[r²SCAN] yttrium titanium boride (YTiB4) (#191): formation energy from the elements = -0.8 eV/atom
[r²SCAN] intermetallic HfMn (#227): B_0 = 99 GPa
[r²SCAN] B8O (#8): B_0 = 216 GPa
[PBEsol+DMFT at 600 K, paramagnetic] Ti6SiN4 (#63): DMFT mass enhancement 1/Z = 1.18, Sommerfeld coefficient γ per formula unit from DMFT = 18.2 mJ/(mol K²), DMFT instantaneous local magnetic moment = 1.549 Bohr magnetons, long-time μ_loc (DMFT) = 0.12 Bohr magnetons, energy gap from paramagnetic DMFT = 0.0 eV
[r²SCAN] intermetallic CsK2Au7 (#38): formation energy from the elements = -0.3 eV/atom
[r²SCAN] intermetallic SrPd2Bi2 (#11), (11-2) surface: E_vac − E_F = 3.9 eV
[r²SCAN] gallium chromium sulfide (GaCr3S6) (#141): B_0 = 76 GPa
[HSE] palladium thorium selenide (PdThSe2) (#156): calculated E_g^dir = 1.69 eV, calculated SOC-corrected band gap = 1.48 eV
[r²SCAN] Ti3ON3 (Cmcm): atomic volume = 10 Å^3/atom
[AFQMC on cohesion (with the RPA's size correction)] CaAs2O6 (P-31m): AFQMC atomization energy per atom = 4.72 eV/atom, relative correlation contribution to the cohesive energy = 50 %
[r²SCAN+rVV10] nickel niobium sulfide (NiNb3S6) (#182): formation energy from the elements = -1.2 eV/atom
[r²SCAN] As16S17 (#1): atomic volume = 29 Å^3/atom
[r²SCAN] Cu2SnSe2S (#36): theoretical density = 5.44 g cm⁻³, E_hull (compound itself excluded from the hull) = 41 meV/atom, cohesive energy = 3.52 eV/atom, DOS(E_F) = 0.01 per eV per atom
[G0W0 from r²SCAN] magnesium zinc telluride (MgZn2Te3) (#9): calculated E_g,dir − E_g (G0W0, no excitonic effects) = 0.00 eV
[G0W0 from r²SCAN] magnesium cadmium oxide (Mg2CdO3) (#164): calculated E_g,dir − E_g (G0W0, no excitonic effects) = 0.12 eV
[r²SCAN+U] Ba2NpMoO6 (I4/m): theoretical density = 7.67 g cm⁻³, E_hull (compound itself excluded from the hull) = -4 meV/atom
[r²SCAN] lanthanum niobium oxide (LaNb7O12) (#14): atomic volume = 12 Å^3/atom
[HSE] strontium lutetium osmium oxide (Sr2LuOsO6) (#14): calculated band gap = 2.1 eV
[r²SCAN] Ca3RuO6 (P21/c) (remark: the magnetic order is undecided): largest atom-resolved magnetic moment = 1.11 Bohr magnetons, μ_0M = 0.18 T, energy by which FM order is favored over the best competing order = 4 meV per magnetic atom
[r²SCAN] intermetallic ZrNiGa (#190): magnetic moment per atom = 0.0 μ_B/atom
[GGA-PBEsol] LaMnSi2 (Cmcm): atomic volume = 18 Å^3/atom [experimental value: volume = 18.86 Å³/atom (293 K, diffraction)]
[HSE] barium aluminum sulfide (BaAl4S7) (#31): formation energy from the elements = -1.5 eV/atom
[r²SCAN] Cs2LiTlF6 (Fm-3m), (111) surface: IP = 7.0 eV
[r²SCAN] Sc5Zr3N8 (R-3m): elastic shear modulus = 173 GPa, Young's modulus = 416 GPa
[r²SCAN] Dy6CoTe2 (Amm2) (remark: 4f moments left out): largest atom-resolved magnetic moment = 0.99 Bohr magnetons, μ_0M = 0.00 T, magnitude of the spin polarisation P at the Fermi energy = 0.00 %, energy by which FM order is favored over the best competing order = -25 meV per magnetic atom
[r²SCAN] Ti2BC (#63): formation energy from the elements = -0.9 eV/atom
[r²SCAN] Sr3B2S6 (#15): theoretical density = 3.07 g cm⁻³, E_hull (compound itself excluded from the hull) = -17 meV/atom, cohesive energy = 4.84 eV/atom
[r²SCAN+rVV10] strontium calcium chloride (Sr4CaCl10) (#87): B_0 = 41 GPa
[r²SCAN] rock salt scandium phosphide: theoretical density = 3.35 g cm⁻³, E_hull (compound itself excluded from the hull) = -268 meV/atom, cohesive energy = 5.40 eV/atom, DOS(E_F) = 0.10 per eV per atom [experimental value: density = 3.365 g/cm³ (NaCl type, powder, x-ray density), cohesive energy = 1062 kJ/mol (heats of formation)]
[HSE] Zn4O3S (#121): calculated E_g^dir = 2.35 eV
[r²SCAN] MgZnS2 (P-4m2): magnetic moment per atom = 0.0 μ_B/atom
[r²SCAN] Ho2O2Se (#139): atomic volume = 17 Å^3/atom [experimental value: Ho2O2Se (P-3m1): volume = 16.98 Å³/atom (diffraction)]